Simulation summary

1. SrMgF4 (strontium magnesium tetrafluoride) [I4_1/a]: DFT (PBEsol) static dielectric constant 11.1
2. MgAgZn2 [P4/mmm]: r2SCAN meta-GGA density of states within about 0.2 eV of the Fermi level 0.287 states/eV per atom, mean Fermi velocity 12.02 10⁵ m/s, Drude plasma energy (mean over directions) 8.937 eV, Drude plasma energy (in the basal plane) 9.169 eV, Drude plasma energy (along c) 8.455 eV, resistivity times mean free path, ρλ (mean over directions) 8.327 10⁻¹⁶ Ω m²
3. WMoRhAl9 [P312]: WC density of states within about 0.4 eV of the Fermi level 0.351 states/eV per atom
4. HfNb2C3 [P-3m1]: MACE-MPA-0 (machine-learned potential) formation energy -0.51 eV per atom
5. orthorhombic LaScO3 [Pnma], -0.8% biaxial strain in the (001) plane: SCAN+rVV10 calculated smallest direct gap 4.532 eV; vs experimental value: unstrained LaScO3 (Pnma): band gap 6.0 eV (onset of optical conductivity)
6. CrTiCN [R3m], at a pressure of 7.5 GPa: r2SCAN meta-GGA magnetic moment 0.62 μB per atom
7. B2S3 (boron trisulfide) [Cmc2_1]: r2SCAN meta-GGA hole mass (harmonic mean over directions) 0.482 m_e
8. Y3H3I2ClBr3 [Cm]: rVV10 formation energy -1.70 eV per atom